Simulation summary

Within DFT-PBEsol, InVO3 [R3c] (-3.6% uniaxial strain along [0001]) is found to have a near-Fermi-level density of states (DOS, window half-width ≈ 0.2 eV) of 0.579 states/eV per atom, a near-EF spin polarization of 94.66 %, a largest atomic spin magnetic moment of 1.423 μ_B, an E_strained − E_unstrained of 4.653 meV/atom and a stress along the uniaxial loading direction (positive for tension) of -3.554 GPa.
In the lab, FeSb2 (Pnnm) shows a volume of 20.32 Å³/atom (diffraction). Within DFT-PBEsol, iron diantimonide (FeSb2) [Pnnm] is found to have a V/N of 19.3 Å³/atom.
Within DFT (r2SCAN), B6N5P [Cm] ((010) biaxial strain, ε = +2%) is found to have a unit cell dimension a of 10.19 Å, a unit cell dimension b of 2.644 Å, a length of lattice vector c of 6.549 Å, a ρ of 3.251 g/cm^3, a mean nearest-neighbour distance of 1.617 Å and a shortest P–neighbor distance in the first coordination shell of 1.803 Å.
Si7C [P3m1] (under uniaxial strain of +1.6% in the [11-20] direction, other dimensions fixed) was studied in rev-vdW-DF2 (remark: doubtful: it includes the strain energy of another functional's geometry), where its E_strained − E_unstrained equals 2.713 meV/atom.
Sn2CdZnO4 [P4/mmm] was studied in DFT-PBEsol, where its lowest Γ-point phonon frequency excluding acoustic modes (imaginary reported as negative) equals -289.9 cm-1.
Within DFT-PBEsol, wurtzite cadmium selenide ((11-20) biaxial strain, ε = +0.8%) (remark: without LO-TO splitting) is found to have a highest phonon wavenumber at q = 0 (without LO–TO splitting) of 182 cm-1.
Mg3Zn4O7 [Cm] (Cm site ordering, fraction of unlike pairs = 43%) was studied in DFT (r2SCAN), where its enthalpy of formation equals -2.19 eV per atom.
Within DFT-PBE, Na2Li2OTe [R-3m] (remark: doubtful) is found to have a lowest Γ-point phonon frequency excluding acoustic modes (imaginary reported as negative) of -239.1 cm-1.